{"compound": "Sc2CoFeO6", "space_group": "R3", "method": "PBE", "maximum atom-resolved spin moment [μ_B]": 1.091}
{"compound": "rhombohedral silver cobalt oxide", "space_group": "R-3m", "system": "-0.75% uniaxial strain along [0001]", "method": "HSE06", "calculated minimum direct band gap [eV]": 3.539}
{"compound": "monoclinic ordered Hf0.5Ti0.5O2", "space_group": "C2/m", "system": "+1.5% uniaxial strain along [010]", "method": "PBEsol", "strain energy Es [meV/atom]": 2.151, "tension-positive uniaxial stress [GPa]": 3.831}
{"compound": "orthorhombic Co2Fe3Ti", "space_group": "Cmmm", "method": "RPBE", "remark": "doubtful", "net magnetization [μ_B/atom]": 1.57}
{"compound": "HfTi3O8", "space_group": "Cmmm", "method": "PBE", "first-shell Hf bond distance (max.) [Å]": 2.083}
{"compound": "orthorhombic iron disulfide", "system": "-1.6% uniaxial strain along [001]", "method": "PBE0", "calculated minimum direct band gap [eV]": 3.411}
{"compound": "half-Heusler IrMnSb", "method": "PBEsol", "lattice constant a [Å]": 6.030, "density ρ [g cm⁻³]": 11.18, "⟨dNN⟩ [Å]": 2.611, "distance from antimony to the closest atom in its first coordination shell [Å]": 2.611, "first-shell Sb bond distance (max.) [Å]": 2.611, "experiment": "a = 6.164 Å (C1_b half-Heusler, 298 K)"}
{"compound": "hexagonal indium phosphide", "space_group": "P63mc", "system": "on the lattice of InAs", "method": "PBE", "remark": "without LO-TO splitting", "highest phonon wavenumber at q = 0 (without LO–TO splitting) [cm-1]": 270, "experiment": "unstrained InP (zinc blende, F-43m): highest zone-centre phonon 302 cm⁻¹ (confocal micro-Raman)"}
{"compound": "Zr4In2BO", "space_group": "P-3m1", "method": "r²SCAN", "atomic volume [Å³/atom]": 18.7}
{"compound": "tetragonal Hf3NbO8", "space_group": "P-4m2", "system": "-0.8% biaxial strain in the (110) plane", "method": "PBE", "strain energy Es [meV/atom]": 1.908, "average in-plane stress (tensile positive) [GPa]": -3.142}
{"compound": "hexagonal Ir5Y", "space_group": "P6/mmm", "method": "r2SCAN+SOC", "enthalpy of formation [eV atom⁻¹]": -0.32}
{"compound": "tetragonal O4RuTi", "space_group": "P-421m", "method": "MACE-MPA-0 (machine-learned potential)", "atomic volume [Å³/atom]": 10.8}
{"compound": "monoclinic InN4Sc2Y", "space_group": "Cm", "method": "PBE", "hole effective mass (harmonic mean over directions) [m_0]": 0.420}
{"compound": "Zn7Mg", "space_group": "P-6m2", "method": "PBEsol", "density ρ [g cm⁻³]": 6.823, "⟨dNN⟩ [Å]": 2.720, "lattice constant a [Å]": 5.514, "unit-cell edge length c [Å]": 4.455, "Zn-site bond length averaged over the 12 nearest neighbours [Å]": 2.746}
{"compound": "Zn2SeTe", "space_group": "P3m1", "system": "-1% biaxial strain in the (11-20) plane", "method": "PBEsol", "out-of-plane strain normal to (11-20) [%]": 0.854}
{"compound": "cubic BaO6SnSrTi", "space_group": "F-43m", "system": "on the lattice of BaSrZrSnO6", "method": "LAK", "calculated VBM–CBM gap [eV]": 3.14}
{"compound": "orthorhombic AgAlCd2S4", "space_group": "Pmn21", "system": "+3% biaxial strain in the (001) plane, other dimensions held", "method": "HSE06@PBE", "calculated VBM–CBM gap [eV]": 2.47}
{"compound": "orthorhombic CoFeMnNi9", "space_group": "Amm2", "method": "PET-OMat-S (machine-learned potential)", "enthalpy of formation [eV atom⁻¹]": -0.06}
{"compound": "K", "space_group": "Im-3m", "method": "PET-OMat-S (machine-learned potential)", "atomic volume [Å³/atom]": 72.9, "experiment": "volume 71.77 Å³/atom (66 K, diffraction)"}
{"compound": "trigonal SeTeW", "space_group": "P-3m1", "system": "P-3m1 order with 14% unlike pairs", "method": "rev-vdW-DF2", "atomic volume [Å³/atom]": 22.9}
{"compound": "hexagonal GePt6SiTa", "space_group": "P-6", "method": "PBEsol", "atomic volume [Å³/atom]": 15.4}
{"compound": "trigonal BiInNiZn", "space_group": "P3m1", "method": "PBEsol", "atomic volume [Å³/atom]": 19.9}
{"compound": "orthorhombic CrCuK4S4", "space_group": "I222", "system": "+2% biaxial strain in the (001) plane, other dimensions held", "method": "PW91", "density of states within about 0.2 eV of the Fermi energy [states/eV per atom]": 0.508, "spin polarisation near the Fermi level [%]": 100, "maximum atom-resolved spin moment [μ_B]": 2.753}
{"compound": "cubic cesium hexafluorosilicate", "space_group": "Fm-3m", "system": "+2% uniaxial strain along [111]", "method": "r2SCAN+D3(BJ)", "atomic volume [Å³/atom]": 19.2, "experiment": "unstrained Cs2SiF6 (Fm-3m): volume 19.52 Å³/atom (diffraction)"}